| crystal | space group | functional | result | expt. |
|---|---|---|---|---|
| CsCl-type RhIn | #221 | DFT-PBEsol | ρ 11.19 g cm⁻³; mean nearest-neighbor separation 2.759 angstrom; lattice parameter along the a axis 3.185 angstrom; ⟨d⟩ from the In site to its 8 NNs 2.759 angstrom | a = 3.196 Å (diffraction) |
| LuPd3 | Pm-3m | DFT-PBE | volume per atom 17 Å³ per atom | volume 16.43 Å³/atom (diffraction) |